compound, symmetry, system, method, remark, result, expt.
InTlK2, F-43m, -, PET-OMat-S (machine-learned potential), -, lowest zone-center optical phonon frequency (negative if imaginary) 49.05 cm⁻¹, -
TlPd5Se, P4/mmm, -, r2SCAN, -, average DOS within approximately ±0.2 eV of the Fermi level 0.436 states/eV per atom, -
ordered Ge0.25Si0.75, P2/m, +2.4% biaxial strain parallel to (001), GFN1-xTB (tight binding), without LO-TO splitting, maximum zone-center phonon frequency (no LO-TO splitting) 425 cm⁻¹, "Ge0.25Si0.75 (diamond-type random alloy, Fd-3m): highest zone-centre phonon = 502 cm⁻¹ (film, 300 K, Raman scattering)"
rock-salt HfC, Fm-3m, -1% uniaxial strain along [001], PBE, -, density ρ 12.69 g/cm³; avg. NN distance r_NN 2.300 angstrom; shortest bond length from Hf to its first coordination sphere 2.300 angstrom; longest Hf–neighbour distance in the first coordination sphere 2.328 angstrom; mean ε_trans 0.173 %, "unstrained HfC (cubic, Fm-3m): density = 12.7 g/cm³"
BiAl2Se4, P4/nnc, -, r2SCAN, -, electron effective mass 0.57 m0, -
LiC, Immm, "(010)-plane biaxial strain: +3%, cell clamped out of plane", PBEsol, -, electron effective mass 0.62 m0, -
ordered W0.5Mo0.5S2, P-6m2, +3% biaxial strain parallel to (0001), GW (G0W0 from LDA), -, theoretical VBM–CBM gap 0.89 eV, "unstrained W0.5Mo0.5S2 (alloy, P63/mmc): band gap = 1.4 eV (photoluminescence at ambient conditions)"
NbTaCu2O6, R-3, -, PW91, doubtful: it includes the strain energy of another functional's geometry, ΔH_f -2.13 eV/atom, -
SnPdSe, P2_13, -, MACE-MPA-0 (machine-learned potential), -, lowest zone-center optical phonon frequency (negative if imaginary) 64.52 cm⁻¹, -
Sn2Ge2SeTe3, Cm, uniaxially strained by -0.8% along [001], HSE06@PBE, -, theoretical direct band gap 0.706 eV, -
Pb4SSeTe2, Pmm2, "(010)-plane biaxial strain: +1.6%, cell clamped out of plane", PBEsol, -, theoretical VBM–CBM gap 0.29 eV, -
Li2CdSnS4, Pmn21, +2.4% biaxial strain in the (001) plane, rev-vdW-DF2, -, electron effective mass 0.25 m0, -
Mg2AlGa3O8, R-3m, -, LDA, -, theoretical direct band gap 3.459 eV, -
SnHfSr2O6, P4/mmm, under 6 GPa pressure, PBEsol, doubtful, directionally averaged hole effective mass (harmonic mean) 1.274 m0, -
BiSbSeTe2, C2/m, -, r2SCAN+D3(BJ), doubtful: the gap is so narrow that the bands may be crossed or inverted, theoretical direct band gap 0.090 eV, -
Al3Ir, R-3m, "-2.4% [1-100] uniaxial strain, lateral dimensions fixed", LDA, -, average DOS within approximately ±0.2 eV of the Fermi level 0.378 states/eV per atom, -
PdCs2F6, Fm-3m, at the lattice parameters of Rb2PdF6, PBEsol, without LO-TO splitting, maximum zone-center phonon frequency (no LO-TO splitting) 590 cm⁻¹, -
TiSe2O6, P2_1/c, +0.8% biaxial strain parallel to (001), MACE-MPA-0 (machine-learned potential), -, volume 15.3 Å^3/atom, unstrained TiSe2O6 (P21/c): volume = 13.75 Å³/atom (diffraction)
CdCoF4, Cmmm, -, PBEsol, without LO-TO splitting, maximum zone-center phonon frequency (no LO-TO splitting) 479 cm⁻¹, -
ordered NiGe0.25Si0.75, Pm, -, PET-OMat-S (machine-learned potential), -, Voigt–Reuss–Hill shear modulus 58.04 GPa; Young's modulus E in the Hill approximation 154.9 GPa; Poisson's ratio from the Hill-averaged bulk and shear moduli 0.334; longitudinal sound velocity v_l (polycrystalline) 5.987 km/s; S-wave velocity of the polycrystalline material 2.987 km/s; elastic-constant Debye temperature T_D 429.9 K, -
half-Heusler SnPdZr, -, +0.75% biaxial strain parallel to (111), HSE06, -, theoretical direct band gap 1.376 eV, -
L12 FeNi3, -, uniaxially strained by -0.5% along [001], EAM (force field), -, energy relative to the unstrained structure 0.189 meV/atom; uniaxial tensile stress (negative in compression) -1.164 GPa, -
AuCu2, P-3m1, -, revPBE, -, volume 14.8 Å^3/atom, -
BaHg2As2, I4/mmm, +1.2% uniaxial strain along [110], PBEsol, -, average DOS within approximately ±0.2 eV of the Fermi level 0.386 states/eV per atom; energy relative to the unstrained structure 0.330 meV/atom; uniaxial tensile stress (negative in compression) 0.423 GPa, -